First-principles data

DFT (PBEsol) predicts that Cu₂HgGeSe₂Te₂ (Fmm2) has a volume of 25.3 Å³ per atom.

MACE-MPA-0+D3(BJ) (machine-learned potential) gives YTlSe₃ (R3m) a volume of 29.0 Å³ per atom.

PET-OMAD-S (machine-learned potential) predicts that In₅Ga₃P₈ (R3m) has a volume of 23.4 Å³ per atom.

r2SCAN meta-GGA gives HfZrGe₂O₈ (Cm) (under an applied pressure of 15 GPa) a volume of 11.4 Å³ per atom.

HSE06 hybrid DFT predicts that Si5Sn (P3m1) has a volume of 22.3 Å³ per atom.

r2SCAN meta-GGA predicts that La₂RuTe (R3̄m) has a volume of 30.1 Å³ per atom.

HSE06 hybrid DFT predicts that LaCuSnS₃ (P2₁/m) (remark: doubtful: this method may have relaxed the cell to another structure than the given one) has a volume of 24.8 Å³ per atom.

rSCAN gives Be₃Sb₂ (P3̄m1) a volume of 17.2 Å³ per atom.

DFT-LDA predicts that ZnIn₂ (I4/mcm) has a volume of 20.8 Å³ per atom.

PBEsol+D3 gives LiLaSe₂ (R3̄m) a volume of 24.4 Å³ per atom.

DFT (PBEsol) gives YSc₂InN₄ (I4̄m2) ((001) biaxial strain, ε = -1.6%) a volume of 12.1 Å³ per atom.

SCAN gives NbPtAl₂ (P4/mmm) (ε_[001] = +0.75%, uniaxial) (remark: doubtful: it relaxed to a cell whose proportions differ from the given one's by over 8%) a volume of 15.3 Å³ per atom.

TM gives IrWO₄ (I4₁md) (remark: doubtful) a volume of 11.2 Å³ per atom.

r2SCAN meta-GGA gives Pt7Ni (Fm-3m) a volume of 14.9 Å³ per atom.

HSE06 hybrid DFT gives Ge₂BiInSe₅ (Cm) a volume of 26.7 Å³ per atom.

PET-OMat-S (machine-learned potential) gives InTaO₄ (Cmmm) (ε_[100] = -1%, uniaxial) a volume of 12.7 Å³ per atom. In experiments on unstrained InTaO4 (P2/c), the volume is 11.98 Å³/atom (diffraction).